Calculated properties

Crystal	Space group	System	Method	Volume [Å³/atom]	experiment
rock-salt NaCl	Fm-3m	+1% uniaxial strain along [001]	DFT-PBEsol	22	unstrained NaCl (Fm-3m): volume = 22.43 Å³/atom (diffraction)
Mo₃CrCN₃	Pm, no. 6	at 6 GPa	DFT-PBEsol	9	-